First-principles data

Within DFT (r2SCAN), Ga15CrSi16O48 (Cm) is found to have an enthalpy of formation of -2.44 eV/atom.
Ti3NiN (Cmcm) was studied in DFT (r2SCAN), where its enthalpy of formation equals -1.06 eV/atom.
AgPbCuHgTe4 (I-4) was studied in r2SCAN+rVV10, where its enthalpy of formation equals -0.11 eV/atom.
Within DFT (r2SCAN), ZrMn2 (P63/mmc) is found to have an enthalpy of formation of -0.17 eV/atom. When it is measured, the formation enthalpy is -66.6 kJ/mol (high-temperature drop calorimetry).
CuAl35As36 (P-3m1) was studied in DFT (PBEsol), where its enthalpy of formation equals -0.25 eV/atom.
UMn2Si2 (I4/mmm) was studied in DFT (r2SCAN), where its enthalpy of formation equals -0.47 eV/atom.
Li3ScBi2 (P-3m1) was studied in DFT (r2SCAN), where its enthalpy of formation equals -0.69 eV/atom.
Within DFT (r2SCAN), MnTe7Se8O32 (P1) is found to have an enthalpy of formation of -0.94 eV/atom.
Within B3LYP, Ca7CuZn24O32 (P1) is found to have an enthalpy of formation of -1.91 eV/atom.
Ca5Ge3 (I4/mcm) was studied in DFT (r2SCAN), where its enthalpy of formation equals -0.74 eV/atom.
Within DFT (r2SCAN), Fe5B6 (Cmmm) is found to have an enthalpy of formation of -0.19 eV/atom.
Rh18Zn10GeB8 (P4/mbm) was studied in DFT (r2SCAN), where its enthalpy of formation equals -0.48 eV/atom.
Within r2SCAN+rVV10, Pb3TeO6 (C2/c) is found to have an enthalpy of formation of -1.30 eV/atom.
Ba2VO4 (P21/c) was studied in r2SCAN+U, where its enthalpy of formation equals -2.96 eV/atom.
Hg5I2 (C2/m) was studied in DFT (r2SCAN), where its enthalpy of formation equals -0.17 eV/atom.
Within r2SCAN+rVV10, TiCo (Pm-3m) (no spin) is found to have an enthalpy of formation of -0.25 eV/atom. In the lab, TiCo (Pm-3m) shows a formation enthalpy of -82.6 kJ/mol, or -0.428 eV/atom (298 K, direct synthesis calorimetry).